First-principles data

tetragonal Cu2ICl (No. 129)
functional: r2SCAN+D4
V/N: 22.3 Å³ per atom

β-Al3Dy (No. 166)
functional: r²SCAN
V/N: 19.0 Å³ per atom

trigonal ZrAg2Cl6 (No. 162)
functional: r2SCAN+rVV10
ΔE_f: -1.50 eV per atom

rhombohedral AlGaO3 (No. 148)
functional: r²SCAN
crystallographic density D_x: 5.30 g/cm^3
ΔE vs. competing phases: 13 meV atom⁻¹
cohesive energy E_c: 5.68 eV per atom

cubic Al6ZnBeAs8 (No. 216)
functional: r²SCAN
V/N: 22.1 Å³ per atom

tetragonal GaRhBa (No. 129)
functional: r²SCAN
total magnetic moment per atom: 0.00 μB/atom

RbKBi2O6 (R-3), neutral O vacancy
functional: r²SCAN
change in net magnetic moment per vacancy: 0.00 μB

rhombohedral CuBa2O2I (No. 166)
functional: HSE06
calculated smallest direct band-gap energy E_g,dir: 3.70 eV

minrecordite (CaZnC2O6)
functional: r²SCAN
ΔE_f: -2.00 eV per atom

fluorite-type PtAl2 (Fm-3m)
functional: r²SCAN
V/N: 17.1 Å³ per atom
observed: volume 17.20 Å³/atom (diffraction)

cubic Ni4DyLa (No. 216)
functional: r²SCAN
crystallographic density D_x: 9.55 g/cm^3
ΔE vs. competing phases: 26 meV atom⁻¹
total DOS at the Fermi energy: 0.39 per eV per atom

monoclinic NbCoO4 (No. 12)
functional: HSE06
calculated electronic band gap: 3.37 eV

trigonal HfH2P2O6 (No. 147)
functional: r2SCAN+rVV10
total magnetic moment per atom: 0.00 μB/atom

solid solution of 50% Si in Ge grown at 820 °C and containing 10^19.5 Ga dopant atoms per cm³
functional: r2SCAN
remark: in holes, at the solubility limit
log10 of the doping limit in cm⁻³: 20.62

ilmenite-type zinc metatitanate
functional: r2SCAN+rVV10
calculated electronic band gap: 3.47 eV
observed: band gap 3.1 eV

Cs2TiI6 (Fm-3m)
functional: r2SCAN+rVV10
maximum eigenvalue of the hole effective-mass tensor: 1.09 mₑ
splitting between the top two valence bands at the VBM: 0.00 eV
minimum CB to CB+1 separation ΔE_min around the CBM: 0.00 eV
minimum splitting between the top two valence bands near the VBM: 0.00 eV